Simulation summary

| Compound | Symmetry | System | Theory | Remark | Result | experimental value |
|---|---|---|---|---|---|---|
| Ba3ZrTi2O9 | Cmm2 | neutral O vacancy (next to 1 Ti), 30-atom cell | DFT-PBEsol | - | largest host-atom relaxation distance 0.303 Å | - |
| SnPtS₄ | C2/m | - | MACE-MPA-0 (machine-learned potential) | doubtful: it includes the strain energy of another functional's geometry | formation energy from the elements -0.35 eV atom⁻¹ | - |
| AgBiMo2O8 | I-4 | - | DFT-PBE | doubtful | reciprocal of the direction-averaged inverse hole effective mass 5.481 m_0 | - |
| antifluorite Ir₂P (111) surface | - | 6.5 Å film | DFT-PBE | - | nearest-neighbor distance averaged over all atoms 2.380 Å; extent of the slab's atomic coordinates along the surface normal 4.590 Å; shortest interatomic distance 2.379 Å | - |
| Hf₂CN (110) surface | P4/mmm | 4.6 Å film | DFT-PBEsol | - | work function Φ 2.75 eV | - |
| SnS2 | Fd-3m | neutral Sn-on-S antisite, 24-atom cell | DFT-PBE | - | calculated maximum gap around the Fermi energy 0.241 eV; calculated gap between the highest occupied and lowest unoccupied levels 0.000 eV | undoped SnS2 (P-3m1): band gap = 2.31 eV |
| Pt2Mo-type VNi2 | Immm | (001) surface, 11.3 Å film | DFT-PBEsol | - | work function Φ 5.00 eV | - |
| SnGeTiSiO₈ | Imm2 | P substitutional on O (next to 1 Ge, 1 Si and 1 Ti), 1 in 24 | DFT-r2SCAN | doubtful: it includes the strain energy of another functional's geometry | substitution energy 6.51 eV | - |
| Mo2Cr | I4/mmm | (110) surface, 6.5 Å film | DFT-PBE | doubtful | nearest-neighbor distance averaged over all atoms 2.550 Å; extent of the slab's atomic coordinates along the surface normal 4.263 Å; shortest interatomic distance 2.499 Å | - |
| monoclinic NaOH (010) surface | - | 5.1 Å film | DFT-PBEsol | - | valence band maximum below the vacuum level 4.23 eV | - |
| SrSi₂ (112̄0) surface | P3̄m1 | 4.0 Å film | vdW-DF-cx | doubtful: it includes the strain energy of another functional's geometry | surface energy σ 0.95 J m⁻² | - |
| TiP-type HfP (112̄0) surface | P6₃/mmc | 9.1 Å film | DFT-PBEsol | - | work function Φ 4.01 eV | - |
| Ti₂CN | R3̄m | - | DFT-r2SCAN | - | average DOS within approximately ±0.4 eV of the Fermi level 0.295 states/eV per atom | - |
| MoSSe | P6̄m2 | - | DFT-HSE06 | - | calculated maximum gap around the Fermi energy 1.170 eV; calculated gap between the highest occupied and lowest unoccupied levels 1.170 eV | MoSSe (P3m1): optical gap = 1.68 eV (film, 1 layer, photoluminescence) |
| AgInBi (010) surface | Imm2 | 10.6 Å film | DFT-r2SCAN | - | average DOS within approximately ±0.2 eV of the Fermi level 0.531 states/eV per atom | - |
| HfTa₂Ge₂Si₄ | C222 | - | DFT-PBEsol | - | calculated bandgap 0.00 eV | - |